[DFT (r2SCAN)] schafarzikite-type MnSb2O4: volume = 16 Å3/atom
[DFT (r2SCAN)] Pd5Fe2 (C2/c): volume = 14 Å3/atom
[r²SCAN+D4] Sc4SbTe3 (P63/mmc): volume = 25 Å3/atom
[hybrid DFT (HSE06)] Cu2Al2Te3S (C2): volume = 25 Å3/atom
[r²SCAN+rVV10] TbSCl (P21/c): volume = 24 Å3/atom
[DFT (r2SCAN)] orthorhombic perovskite OsCaO3: volume = 11 Å3/atom
[optB86b-vdW] AgCa (Cmcm): volume = 26 Å3/atom; vs measured: volume = 27.05 Å³/atom (diffraction)
[r²SCAN+rVV10] 2H-silicon carbide (P63mc): volume = 10 Å3/atom; vs measured: volume = 10.34 Å³/atom (diffraction)
[DFT (r2SCAN)] AgMgLa (P-62m): volume = 26 Å3/atom
[hybrid DFT (HSE06)] CrNaRb2Cl6 (Fm-3m): volume = 27 Å3/atom
[DFT-PBEsol] Cd7Ag (P-6m2): volume = 20 Å3/atom
[r²SCAN+rVV10] GaCaN (P4/nmm): volume = 16 Å3/atom; vs measured: volume = 16.05 Å³/atom (diffraction)
[r²SCAN+rVV10] La7GeP5 (C2/m): volume = 30 Å3/atom
[r²SCAN+rVV10] MoLaO4 (P21/c): volume = 13 Å3/atom
[DFT (r2SCAN)] Bi2BaCs (P4/mmm): volume = 46 Å3/atom
[hybrid DFT (HSE06)] PbCu2O2 (C2/c): volume = 16 Å3/atom; vs measured: volume = 15.08 Å³/atom (diffraction)